First-principles data

r2SCAN meta-GGA predicts that KNa₂Cu₂AgP₂ [No. 164] has a K_0 of 38 GPa.
HSE06 hybrid DFT gives Li6O(AsO4)Cl [F-43m] a computed band gap of 5.87 eV.
r2SCAN meta-GGA gives NaScTe₂ [No. 166] a net magnetization of 0.00 Bohr magnetons per atom.
r2SCAN meta-GGA predicts that ErScS₃ [No. 62] has a calculated density of 4.89 g/cc and a formation energy with respect to competing phases of 16 meV per atom.
G0W0@r2SCAN gives V₂W₂O₁₁ [No. 2] a computed E_g^QP (G₀W₀) of 2.37 eV.
r2SCAN meta-GGA predicts that HfMnP [No. 62] has a net magnetization of 0.69 Bohr magnetons per atom. In the lab, it shows a saturation moment per atom of 0.6667 μB (orthorhombic TiNiSi-type, 2 K, magnetometry).
derived from HSE06, and from the study of doping limits (r2SCAN+rVV10, against HSE06's band edges) predicts that Li₂MgSnSe₄ [No. 82] has a Fermi energy range ΔE_F between the two doping limits of 1.15 eV.
r2SCAN meta-GGA predicts that BaBi₂Se₄ [No. 74] has a volume of 33.7 A^3/atom.
r2SCAN+U predicts that perovskite Mn₂FeSbO₆ has a volume of 10.8 A^3/atom.
vdW-DF3-opt2 predicts that BiGaO₃ [No. 148] has a calculated density of 7.51 g/cc and a formation energy with respect to competing phases of 81 meV per atom.
HSE06 hybrid DFT predicts that Ba₂SrMgTa₂O₉ [No. 164] has a computed lowest direct bandgap of 5.03 eV.
r2SCAN+rVV10 predicts that KBaHgS₂F [No. 59] has a computed band gap of 1.55 eV.
r2SCAN meta-GGA predicts that YCo₃B₂ [No. 191] has a modulus of rigidity of 140 GPa and a Young's modulus E of 344 GPa.
r2SCAN meta-GGA gives Ba₃HgSnSe₂S₂F₄(100) surface [No. 20] an ionization potential (IP) of 6.12 eV.
HSE06 hybrid DFT gives Ca2HfO4 [P4122] a computed lowest direct bandgap of 5.94 eV.
r2SCAN meta-GGA gives La2CuO4 [Cmce] a computed band gap of 0.86 eV.
r2SCAN meta-GGA gives YNiO₃ (yttrium nickelate) [No. 62] a formation energy per atom of -2.52 eV per atom.
DFT-LDA predicts that SrCa₂CuZn₂Si₃(112) surface [No. 63] has an E_surf of 1.14 J/m².
r2SCAN meta-GGA predicts that Sc₂ZrGe₃(001) surface [No. 62] has an E_surf of 1.22 J/m².
G0W0@r2SCAN, with the vacuum from r2SCAN predicts that the (011̄2) surface of Na₃BO₃ (sodium orthoborate) [No. 167] has an E_vac − E_VBM (G0W0, lowest-energy surface) of 6.37 eV and a G0W0 electron affinity of 0.42 eV.
r2SCAN+rVV10 predicts that K₂La₂S₃ [No. 166] has a net magnetization of 0.00 Bohr magnetons per atom.
r2SCAN meta-GGA predicts that AuTi₁₅O₃₂ [No. 2] has a volume of 10.5 A^3/atom.
r2SCAN meta-GGA gives FeNi₂Pd₃ [No. 65] a modulus of rigidity of 78 GPa and a Young's modulus E of 206 GPa.
r2SCAN+rVV10 gives SrLa₂Te₄ [No. 122] a K_0 of 48 GPa.
DD-RSH-CAM with spin-orbit coupling gives CdGa₂GeN₄ [No. 121] a computed band gap of 2.67 eV.
r2SCAN meta-GGA predicts that the (021) surface of Sc3TaO7 [C2221] has an E_surf of 1.00 J/m².
DD-RSH-CAM predicts that ZnGaIO6 [P42nm] (against: GaN) has a computed E_g (DD-RSH-CAM) of 3.99 eV.
r2SCAN meta-GGA gives CsKAgPO₄ [No. 62] a volume of 18.0 A^3/atom.
r2SCAN meta-GGA predicts that Ti3W2NiCu3 [Cmcm] has a net magnetization of 0.00 Bohr magnetons per atom.
rev-vdW-DF2 gives BiTcO₅ [No. 2] an area-normalized exfoliation energy of 19.6 meV/Å².
HSE06 hybrid DFT predicts that Zn2GaSbN4 [Pc] has a computed band gap of 2.03 eV.
the study of adsorption in HSE06 (starting from r2SCAN's structures) gives Cu₂NiTe₂(001) surface [No. 11] an energy of hydrogen adsorption with the Heyd–Scuseria–Ernzerhof (HSE06) functional of 0.19 eV, a CO adsorption energy (HSE06) of -0.39 eV and an atomic hydrogen adsorption energy minus CO adsorption energy with the HSE06 hybrid functional of 0.58 eV.